Computed values

* ordered GaTe0.25Se0.25S0.5 (R3m, rhombohedral): RS-DDH theoretical smallest valence-to-conduction band gap at the same k-point 1.278 eV
* K3PSe3S (Cm, monoclinic): mBEEF theoretical smallest valence-to-conduction band gap at the same k-point 3.075 eV
* ordered Cd0.5Zn0.5S0.5Se0.5 (R3m, rhombohedral): PBE0 theoretical smallest valence-to-conduction band gap at the same k-point 2.309 eV; vs experiment: Cd0.5Zn0.5S0.5Se0.5 (wurtzite, P63mc): band gap = 2.43 eV (film, 300 K, optical transmission)
* Si2N2O (Cmc21, orthorhombic), shear strain of +2.25% between the [001] and [100] directions: r2SCAN meta-GGA theoretical smallest valence-to-conduction band gap at the same k-point 5.603 eV
* BaTiNb2O8 (P-3m1, trigonal), -1.5% uniaxial deformation along [11-20]: DD-r2SCANH theoretical smallest valence-to-conduction band gap at the same k-point 5.671 eV
* K2PbO3 (Cmc21, orthorhombic): HSE06 hybrid DFT theoretical smallest valence-to-conduction band gap at the same k-point 2.781 eV
* KGaSe2 (I4/mcm, tetragonal): r2SCAN meta-GGA theoretical smallest valence-to-conduction band gap at the same k-point 2.671 eV
* Li2Ba2ZrS5 (C2/m, monoclinic), -1% (001) biaxial strain: DSH theoretical smallest valence-to-conduction band gap at the same k-point 2.784 eV
* GeC (P42/mnm, tetragonal), lattice parameters set to SiC values: B1WC theoretical smallest valence-to-conduction band gap at the same k-point 3.542 eV
* TlScF6 (R-3): HSE06 hybrid DFT theoretical smallest valence-to-conduction band gap at the same k-point 6.489 eV
* Sr2ZnO2Cl2 (I4/mmm, tetragonal): DFT (PBEsol) theoretical smallest valence-to-conduction band gap at the same k-point 3.476 eV
* Na2YBiO4 (P2/m, monoclinic), at 7.5 GPa: rev-vdW-DF2 theoretical smallest valence-to-conduction band gap at the same k-point 2.553 eV
* ordered Sc0.5In0.5N (R3m, rhombohedral), -1.5% (0001) biaxial strain, out-of-plane dimension fixed: DFT-LDA theoretical smallest valence-to-conduction band gap at the same k-point 1.676 eV
* BaBi2O4 (C2/m), at 3 GPa: HSE06+D3(BJ) theoretical smallest valence-to-conduction band gap at the same k-point 3.560 eV
* Ba4P2O (Cmce, orthorhombic), +0.5% (001) biaxial strain: HSE06 hybrid DFT theoretical smallest valence-to-conduction band gap at the same k-point 1.606 eV, strain-induced change in total energy 0.306 meV/atom, average in-plane stress (tensile positive) 0.305 GPa
* La4Sc2O9 (P-3m1), on the lattice of La4Y2O9: r2SCAN meta-GGA theoretical smallest valence-to-conduction band gap at the same k-point 3.360 eV
* Cs2LiSbCl6 (Fm-3m, cubic): DFT-LDA theoretical smallest valence-to-conduction band gap at the same k-point 3.263 eV
* CdSnPAs (I212121, orthorhombic), +2% (100) biaxial strain: HSE06 hybrid DFT theoretical smallest valence-to-conduction band gap at the same k-point 0.555 eV, strain-induced change in total energy 5.111 meV/atom, average in-plane stress (tensile positive) 1.557 GPa
* GaBP2 (P-4m2), -1.6% uniaxial strain along [100]: HSEsol theoretical smallest valence-to-conduction band gap at the same k-point 1.253 eV
* RbScO2 (I-42d, tetragonal), lattice parameters set to RbAlO2 values: HSE06 hybrid DFT theoretical smallest valence-to-conduction band gap at the same k-point 5.966 eV
* In3GaSe3S (Cm): DFT-LDA theoretical smallest valence-to-conduction band gap at the same k-point 0.408 eV
* Mg3Ga2O6 (R3m), -0.8% biaxial strain in the (0001) plane: evGW0@r2SCAN theoretical smallest valence-to-conduction band gap at the same k-point 5.046 eV
* Cs3AuI2 (I4/mmm, tetragonal): DD-RSH-CAM theoretical smallest valence-to-conduction band gap at the same k-point 4.594 eV
* Ca2NbN3 (C2/c): DFT (PBEsol) theoretical smallest valence-to-conduction band gap at the same k-point 1.451 eV
* MgHg2S3 (Cc), +2.4% uniaxial strain along [010]: B3PW91 theoretical smallest valence-to-conduction band gap at the same k-point 1.841 eV
* ordered Ba0.8Sr0.2Te (R-3m, rhombohedral), +2.4% uniaxial deformation along [0001]: HSE06 hybrid DFT theoretical smallest valence-to-conduction band gap at the same k-point 2.763 eV, strain-induced change in total energy 2.615 meV/atom, uniaxial stress (+ tensile, − compressive) 0.844 GPa
* BaB2HfO6 (R-3c, rhombohedral): DD-PBE0 theoretical smallest valence-to-conduction band gap at the same k-point 8.025 eV
* In2SnCl2Br2 (C2/m, monoclinic): HSE06 hybrid DFT theoretical smallest valence-to-conduction band gap at the same k-point 2.310 eV
* LaYO4 (P1), +4.5% biaxial strain in the (010) plane, other dimensions held: PBEsol0 theoretical smallest valence-to-conduction band gap at the same k-point 5.348 eV, strain-induced change in total energy 40.42 meV/atom, average in-plane stress (tensile positive) 9.310 GPa
* B7P2As3Sb2 (R3m, rhombohedral), +2.4% (11-20) biaxial strain: HSE06 hybrid DFT theoretical smallest valence-to-conduction band gap at the same k-point 1.839 eV, strain-induced change in total energy 17.43 meV/atom, average in-plane stress (tensile positive) 7.858 GPa
* Ba3Ga3Ge2SbO14 (P321, trigonal): HSE06 hybrid DFT theoretical smallest valence-to-conduction band gap at the same k-point 5.135 eV
* ordered Mg0.2Zn0.8S0.6Te0.4 (I-4m2, tetragonal): HSE06 hybrid DFT theoretical smallest valence-to-conduction band gap at the same k-point 2.363 eV